With DFT-PBEsol, we obtain for WMo<sub>5</sub> intermetallic (C2/m) (under biaxial strain of +3% in the (100) plane) a V/N of 16 Å³ per atom.
Calculations on 3C-SiC with EDIP (force field) yield a B<sub>0</sub> of 226 GPa. Measurements on it find a bulk modulus of 220 GPa (β).
Calculations on the hafnium platinum silicide HfPtSi (Pnma) (ε_[001] = -3%, uniaxial) with PET-OMat-S+D3(BJ) (machine-learned potential) yield a strain energy E<sub>s</sub> of 14.35 meV/atom and a σ (uniaxial, tension positive) of -9.852 GPa.
With HSE06@PBE, we obtain for β-Si3N4 (P63/m) (+3.6% biaxial strain in the (0001) plane) a calculated E<sub>g</sub>^dir of 5.556 eV. In experiments on unstrained Si3N4 (cubic spinel, Fd-3m), the band gap is 4.8 eV (powder, soft X-ray absorption and emission spectroscopy).
Calculations on BaSnO2S (P4/mmm) with DFT-PBEsol yield a density of 5.995 g/cm³, an avg. NN distance r<sub>NN</sub> of 2.362 angstrom, a lattice parameter a of 4.225 angstrom, a unit-cell edge length c of 4.967 angstrom and an average nearest-neighbor distance at the 4-coordinate Sn site of 2.112 angstrom.
Calculations on the manganese titanium tin oxide MnTi<sub>2</sub>SnO<sub>6</sub> (R3) with DFT-PBEsol yield a lattice parameter a of 5.356 angstrom, a unit-cell edge length c of 13.69 angstrom, a density of 5.352 g/cm³ and an avg. NN distance r<sub>NN</sub> of 1.962 angstrom.
Calculations on the lead titanium tin oxide Pb<sub>2</sub>TiSnO<sub>6</sub> (Fm-3m) with DFT-PBEsol yield a density of 8.793 g/cm³, an avg. NN distance r<sub>NN</sub> of 2.135 angstrom, a lattice parameter a of 7.997 angstrom and an average nearest-neighbor distance at the 12-coordinate Pb site of 2.828 angstrom.
Calculations on SiO2 (Pna21) (+3.6% uniaxial strain along [010], other dimensions held) with HSE06@PBE yield a calculated E<sub>g</sub>^dir of 7.445 eV. When unstrained SiO2 (P42/mnm) is measured, the optical gap is 8.75 eV (single crystal, 290 K, optical absorption threshold).
With DFT-PBE, we obtain for BaHfZn2 (P4/mmm) (+1% uniaxial strain along [110]) a V/N of 25 Å³ per atom.
With DFT-PBEsol, we obtain for cubic PbHfO3 (Pm-3m) (at 6 GPa) a calculated E<sub>g</sub>^dir of 2.389 eV. Experimentally, PbHfO3 (perovskite, Pbam) at ambient pressure has a band gap of 3.4 eV (optical measurement).
With WC, we obtain for PbSrFeBiO<sub>6</sub> (F-43m) (remark: not the ground state) a net magnetic moment μ of 0.3 μB per atom.
With EAM (force field), we obtain for CoFe intermetallic (Imma) a V/N of 11 Å³ per atom. When CoFe (Pm-3m) is measured, the volume is 11.66 Å³/atom (diffraction).
With DFT-PBE, we obtain for NiCo<sub>5</sub>Pd<sub>2</sub> intermetallic (P3m1) a calculated energy gap of 0.0 eV.
Calculations on B20 CoSi (P2<sub>1</sub>3) with DFT-PBEsol (remark: without LO-TO splitting) yield a highest optical phonon frequency at Γ of 441 cm-1. Measurements on it find a highest zone-centre phonon of 420 cm⁻¹ (single crystal, infrared reflectivity).
Calculations on ordered GaSe<sub>0.75</sub>S<sub>0.25</sub> (P3m1) with GW (G₀W₀@PBE) yield a calculated energy gap of 1.9 eV.
With DFT-PBEsol, we obtain for the iridium palladium nickel silicide Ir<sub>2</sub>PdNiSi<sub>4</sub> (Pm) a near-Fermi-level density of states (DOS, window half-width ≈ 0.2 eV) of 0.264 states/eV per atom.